Computed values

compound, symmetry, system, method, remark, EA [eV], expt.
B1 lead selenide, -, "(001) surface, d_slab = 12.4 Å", DFT (PBE), -, 3.5, PbSe (Fm-3m): electron affinity = 4.2 eV
Mg2ZnS3, P-3m1, "(11-20) surface, d_slab = 5.4 Å", DFT (PBEsol), -, 4.4, -
Mg2SnZn3S3Se3, P31m, "(10-10) surface, d_slab = 18.1 Å", DFT (PBE), -, 3.5, -
SrCaO2, P-6m2, "(11-20) surface, d_slab = 8.5 Å", HSE06+D3(BJ), -, 1.3, -
alpha-gallium oxide, -, "(0001) surface, d_slab = 9.1 Å", DFT (PBE), -, 4.2, Ga2O3 (C2/m): electron affinity = 4 eV (approximate)
γ-indium monoselenide, R3m, "2D sheet, 3 ML", DFT (LDA), -, 4.8, "InSe (layered, R3m): electron affinity = 4.45 eV (few layers)"
ScAlN2, P4/mmm, "(110) surface, d_slab = 4.3 Å", DFT (r2SCAN), -, 2.2, -
InGaSTe, -, 2D sheet, DFT (PBE), doubtful, 3.8, -
Na3Bi, -, "(10-10) film, about 9 Å thick, with Li for the outermost Na", PBEsol+D3(BJ), -, 3.4, -
tantalum pentoxide, Cmmm, "(010) surface, d_slab = 19.5 Å", BLYP, -, 4.5, Ta2O5 (phase not stated): electron affinity = 3.3 eV
B1 strontium telluride, -, "(110) surface, d_slab = 4.8 Å", RPBE, -, 2.3, SrTe (Fm-3m): electron affinity = 2.4 eV (temperature dependence of conductivity and thermionic emission)
Ga4AlP5, R3m, "(11-20) surface, 3.8 Å film", DFT (LDA), -, 4.0, -
Pb2SnSe2Te, Imm2, "(010) surface, d_slab = 12.4 Å", DFT (PBE), -, 3.5, -
BaPbS2, R-3m, "(11-20) surface, d_slab = 4.3 Å", HSE06@PBE, -, 1.5, -
lanthanum yttrium oxide, P2_1/m, "(010) surface, d_slab = 5.6 Å", vdW-DF-C09, -, 0.9, -
SnGeSeTe, Pmc21, "sheet, 2 layers", DFT (PBE), doubtful, 3.4, -
ScInAlN3, P3m1, "(11-20) surface, d_slab = 7.8 Å", revPBE, -, 3.3, -
yttrium orthoaluminate, -, "(11-20)-oriented slab, ~11 Å thick, indexed on the ordered crystal's axes", DFT (PBE), -, 2.5, -
Cd2SiO4, Pbam, "(010) surface, 4.9 Å film", HSE06+D4, -, 3.9, -
FeB-type LaSi, Pnma, "(010) surface, 4.0 Å film", PBE+D3(BJ), -, 2.3, -
GaAlN2, P3m1, "(11-20) surface, 7.9 Å film", DFT (PBE), -, 3.6, -
alpha-germanium selenide, Pnma, "2D sheet, 3 ML", DFT (PBE), -, 3.6, GeSe (Pnma): electron affinity = 4.27 eV (ionisation energy less the band gap)
W2S3Se, Cm, "2D sheet, 1 layer thick", rev-vdW-DF2, doubtful, 3.5, -
CdMgTe2, P3m1, "(11-20) surface, 9.3 Å film", DFT (PBEsol), -, 3.8, -
monoclinic InGaO3, -, "(001) surface, d_slab = 11.8 Å", DFT (PBEsol), -, 6.0, -
chalcopyrite silver aluminum selenide, -, "(110) surface, d_slab = 10.4 Å", rSCAN, -, 4.0, -
tetragonal GeS2, I-42d, "(110) surface, 13.8 Å film", HSE06@PBE, -, 4.3, -
Si2CGe, Cm, "(010) surface, 8.5 Å film", DFT (LDA), -, 5.1, -
zinc-blende HfC, F-43m, "(110) surface, 7.1 Å film", DFT (r2SCAN), -, 2.9, -
SnGeN2, Ima2, "(010) surface, d_slab = 7.7 Å", DFT (r2SCAN), -, 3.3, -
Cs2TeCl6, Fm-3m, "(111) surface, 17.4 Å film", HSE06@PBE, -, 3.2, -
SnSiO4, P-42_1m, "(100) surface, d_slab = 6.8 Å", DFT (PBE), -, 5.6, -